Computed values

[HSE06] orthorhombic Mg₃Y₆Cu₂Ni [Cmmm, #65], +0.5% biaxial strain in the (010) plane: V/N = 25 Å3/atom
[PET-OMat-S (machine-learned potential)] SiGe [P-6m2], at 6 GPa: V/N = 20 Å3/atom
[PET-OMAD-S+D3(BJ) (machine-learned potential)] CdI2-type SiS₂: V/N = 17 Å3/atom; vs lab value: SiS2 (I-42d): volume = 21.34 Å³/atom (diffraction)
[r2SCAN] orthorhombic GaAl₂N₃ [Immm, #71], -1.5% biaxial strain in the (010) plane: V/N = 8 Å3/atom
[rVV10] orthorhombic InSbSe₃ [Cmc2₁, #36]: V/N = 28 Å3/atom
[PBEsol] Ca3La3Al2GaSi3 [C2]: V/N = 26 Å3/atom
[SCAN] hexagonal TaNb₂N₃ [P6₃/mmc, #194]: V/N = 11 Å3/atom
[r2SCAN] TaW5 [Cmmm]: V/N = 16 Å3/atom
[r2SCAN+SOC] tetragonal SrGa₂B₂N [I4/mmm, #139], at 5 GPa: V/N = 13 Å3/atom
[PBEsol] AgYGaSn [Pmmm]: V/N = 21 Å3/atom
[PBEsol+D3] tetragonal GaAl₂P₂Sb [I4̄m2, #119], at 1 GPa: V/N = 23 Å3/atom
[HSEsol+SOC] rhombohedral Mg₂CdZn₂O₅ [R3m, #160]: V/N = 12 Å3/atom
[r2SCAN] tetragonal AgAuCuSbSe₄ [I4̄, #82]: V/N = 26 Å3/atom
[MACE-MPA-0 (machine-learned potential)] monoclinic Li₂Al₂SeS₃ [C2, #5]: V/N = 21 Å3/atom
[HSE06] hexagonal TiN [P6̄m2, #187]: V/N = 10 Å3/atom; vs lab value: TiN (Fm-3m): volume = 9.51 Å³/atom (diffraction)
[r2SCAN] monoclinic Ba₄Tl₃InBi₄ [Cm, #8]: V/N = 40 Å3/atom
[optB88-vdW] SrCaN4 [C2]: V/N = 14 Å3/atom
[r2SCAN] PtS [P42/mmc]: V/N = 19 Å3/atom; vs lab value: volume = 18.36 Å³/atom (diffraction)
[r2SCAN] monoclinic MoAl₂ [P2/m, #10]: V/N = 15 Å3/atom
[HSE06] W4CuAgAl6 [C2/m]: V/N = 15 Å3/atom
[MACE-MPA-0 (machine-learned potential)] monoclinic CsCu₂Cl₂I [P2₁/m, #11]: V/N = 31 Å3/atom
[SevenNet-l3i5 (machine-learned potential)] antiperovskite Gd₃AlC: V/N = 24 Å3/atom
[PET-OMAD-S (machine-learned potential)] trigonal WMo₂AlN₄ [P3m1, #156]: V/N = 11 Å3/atom
[PBEsol] Ag2HgGeS2Te2 [C2], -4.5% uniaxial strain along [010]: V/N = 26 Å3/atom